Calculations on orthorhombic Ga5SbAs2Se3 (space group Pmm2) with hybrid DFT (HSE06) yield a volume of 25.4 A^3/atom. With SevenNet-l3i5 (machine-learned potential), we obtain for Ti2Nb3Ru5 (space group C2/m) a volume of 15.5 A^3/atom. Calculations on clinopyroxene CoGeO3 with hybrid DFT (HSE06) yield a volume of 11.1 A^3/atom. Experimentally, it has a volume of 11.11 Å³/atom (diffraction). Calculations on V4C3 (space group R-3m) with r²SCAN+D3(BJ)-ATM yield a volume of 9.6 A^3/atom. With DFT (PBEsol), we obtain for AuCu3-type UPb3 (space group Pm-3m) (remark: not the ground state) a volume of 26.6 A^3/atom. Experiment gives it a volume of 27.36 Å³/atom (diffraction). Calculations on orthorhombic Y2GeSb (space group Cmcm) with DFT (r2SCAN) yield a volume of 26.4 A^3/atom. With DFT (PBEsol), we obtain for orthorhombic Sr2SiO4 (space group Fddd) a volume of 14.9 A^3/atom. Calculations on tetragonal ordered In0.4Ga0.4Al0.2Sb (space group I-4m2) with PET-OMat-S+D3(BJ) (machine-learned potential) yield a volume of 31.2 A^3/atom. Calculations on tetragonal Pb2Lu (space group I4/mmm) with SevenNet-0 (machine-learned potential) (remark: doubtful: it relaxed to a cell whose proportions differ from the given one's by over 8%) yield a volume of 28.7 A^3/atom. Experiment gives it a volume of 30.03 Å³/atom (diffraction). Calculations on orthorhombic ordered Cd0.5Zn0.5S (space group Pmc21) with r²SCAN+D3(BJ) yield a volume of 22.0 A^3/atom. Calculations on tetragonal Ga3NiBa (space group I4mm) with SevenNet-l3i5 (machine-learned potential) yield a volume of 21.3 A^3/atom. Calculations on monoclinic Ga3Al2Zn2Ba (space group Cm) with PET-MAD-S 1.6 (machine-learned potential) yield a volume of 20.0 A^3/atom. With MACE-MPA-0 (machine-learned potential), we obtain for trigonal CaSiSeO6 (space group P312) a volume of 11.5 A^3/atom. Calculations on hexagonal InVTiC (space group P63mc) with DFT (r2SCAN) yield a volume of 14.1 A^3/atom. With MACE-MPA-0 (machine-learned potential), we obtain for tetragonal ordered ScPt5Sb0.5As0.5 (space group I4/mmm) a volume of 17.2 A^3/atom. With SevenNet-0 (machine-learned potential), we obtain for tetragonal InPd8 (space group I4/mmm) a volume of 16.0 A^3/atom.